Computed values

Tl2Hg3S4 (P1)
functional: r2SCAN with spin-orbit coupling
spin splitting at the valence edge in r2SCAN: 50 meV
spin splitting at the conduction edge in r2SCAN: 324 meV
valley splitting of the valence edge in r2SCAN: 50 meV

AgPdTe2 (P-3m1)
functional: r2SCAN+rVV10
net moment: 0.00 μB per atom

lanthanum lutetium oxide (Cmcm)
functional: DFT-HSE06
theoretical band gap: 3.65 eV
lab value: LaLuO3 (Pnma): optical gap 5.6 eV (at an unstated temperature, on a single crystal)

Ti5Te3 (P63/mcm)
functional: DFT-PBE
energy of formation: -0.39 eV per atom

tungsten mononitride (R-3m)
functional: DFT-PBE
volume: 16.0 Å³ per atom
lab value: WN (P-6m2): volume 10.23 Å³/atom (diffraction)

stannite CuZn2GaS4
functional: DFT-r2SCAN
volume: 19.1 Å³ per atom
lab value: volume 19.03 Å³/atom (299 K, diffraction)

LuYN2 (R-3m)
functional: DD-r2SCANH with spin-orbit coupling
excess of the least direct gap over the band gap by DD-r2SCANH: 0.51 eV

LiBaF3 (P63/mmc)
functional: DFT-r2SCAN
net moment: 0.00 μB per atom

LiV2H6 (I4/mmm)
functional: DFT-r2SCAN
volume: 6.8 Å³ per atom

RbRa2Nb3O10 (P1)
functional: DFT-HSE06
net moment: 0.00 μB per atom

rutile platinic oxide (P42/mnm), spin-unpolarized
functional: DFT-r2SCAN
volume: 10.9 Å³ per atom

KPt4As2 (Cmmm)
functional: DFT-r2SCAN
density: 11.40 g/cm³
cohesive energy: 4.63 eV/atom
states at Fermi level: 0.30 per eV per atom